At the r2SCAN+rVV10 level, thiogallate-type cadmium thioaluminate shows a V/N of 22.3 Å³ per atom. In the lab, CdAl2S4 (I-4) shows a volume of 22.82 Å³/atom (diffraction).
According to r2SCAN+rVV10, rock-salt lanthanum monoselenide (Fm-3m, cubic) has a net magnetization of 0.00 Bohr magnetons per atom.